DFT results

1. MgAg₂SiO₄ [#82], under 4 GPa: HSE06 (remark: doubtful) harmonic mean of the directional hole effective masses 2.171 m_0
2. Zn₃Mg₄O₇ [#160], (112̄0)-plane biaxial strain: -1.5%: CHGNet 0.3.0 (machine-learned potential) elastic strain energy 3.860 meV per atom, average in-plane stress (tensile positive) -4.174 GPa
3. Ni₂Co₅Fe₂Si [#123]: PET-OMat-S (machine-learned potential) ΔHf -0.09 eV/atom
4. IrBaK₂O₅ [#71], (001)-plane biaxial strain: -0.5%: MACE-MPA-0 (machine-learned potential) elastic strain energy 0.419 meV per atom, average in-plane stress (tensile positive) -0.810 GPa
5. ordered Sc₀.₄In₀.₂Al₀.₄N [#160], under 1.5 GPa: MACE-MPA-0 (machine-learned potential) cell volume per atom 10.5 A^3/atom
6. 1T-TiSe2 [P-3m1]: MS2 electronic DOS in a window of about ±0.2 eV centered on the Fermi energy 0.218 states/eV per atom, ⟨vF⟩ 3.263 10⁵ m/s
7. ordered Mg₀.₅Hg₀.₅GeP₂ [#82]: PBEsol (remark: without LO-TO splitting) ω_max(Γ) 381 cm^-1
8. Sc₆Mg₂O [#225]: SCAN+rVV10 cell volume per atom 20.8 A^3/atom
9. C₉H₈BrNO [#2]: rVV10 (remark: without LO-TO splitting) ω_max(Γ) 3135 cm^-1
10. MoPtS₄ [#12]: rev-vdW-DF2 ΔHf -0.47 eV/atom
11. CrW₄NbTiTa [#166], R3̄m configuration, 100% heteroatomic pairs: MACE-MPA-0 (machine-learned potential) vt (polycrystal) 2.568 km/s, Debye temperature derived from elastic moduli 339.2 K
12. CsSrBi [P4/nmm], at 2 GPa: HLE16 CBM effective mass 0.26 m_0
13. ZnSr₂BaTe₄ [#10]: r2SCAN theoretical band gap 0.84 eV
14. Pd4In3 [R-3]: r2SCAN cell volume per atom 17.1 A^3/atom
15. Ag₂Au₆Mn [#12]: PBEsol net spin moment 0.47 μ_B/atom
16. CuAgSb2Se4 [Pmn21]: optB88-vdW (remark: doubtful: it includes the strain energy of another functional's geometry) ΔHf -0.18 eV/atom
17. PtCo₃Fe [#11], under 8 GPa: r2SCAN longest Co bond length in the first coordination shell 2.806 angstrom, volume strain εV -3.491 %
18. Y2S3 [Fddd], -2% biaxial strain in the (001) plane: CHGNet 0.3.0 (machine-learned potential) elastic strain energy 3.308 meV per atom, average in-plane stress (tensile positive) -1.017 GPa
19. FeLaSi [#129], under biaxial strain of +3% in the (100) plane, other dimensions fixed: PBEsol electronic DOS in a window of about ±0.2 eV centered on the Fermi energy 0.928 states/eV per atom, elastic strain energy 15.84 meV per atom, average in-plane stress (tensile positive) 4.052 GPa
20. NbRu2Zn [Fm-3m]: r2SCAN electronic DOS in a window of about ±0.2 eV centered on the Fermi energy 0.819 states/eV per atom, ⟨vF⟩ 3.770 10⁵ m/s
21. Mn3TeO6 [R-3]: r²SCAN+rVV10 largest atomic spin magnetic moment 4.534 Bohr magnetons, median ħω of optical transitions 8.288 eV
22. IrU [#14]: PBEsol net spin moment 0.62 μ_B/atom; vs expt.: saturation moment per atom = 0.25 μB (2 K, magnetisation along the easy axis)
23. RhTi₂ [#139]: vdW-DF-cx electronic DOS in a window of about ±0.2 eV centered on the Fermi energy 0.484 states/eV per atom, ⟨vF⟩ 4.026 10⁵ m/s
24. V [#229], (111)-plane biaxial strain: -1%: MACE-MPA-0 (machine-learned potential) elastic strain energy 0.399 meV per atom, average in-plane stress (tensile positive) -0.548 GPa